When undoped InGaZnO4 (R-3m) is measured, the band gap is 3.27 eV (powder, optical gap). PBEsol gives the neutral gallium vacancy (V_{Ga}) in indium gallium zinc oxide (R3m) (28-atom cell) a calculated largest Eg near the Fermi energy of 1.407 eV and a calculated energy separation between the highest filled and lowest empty states of 0.000 eV.
r2SCAN predicts that a sulfur-on-arsenic substitution (S_{As}) (site 1 of 4) in In5PAs4 (Cm) (1 in 12) has a calculated energy separation between the highest filled and lowest empty states of 0.000 eV.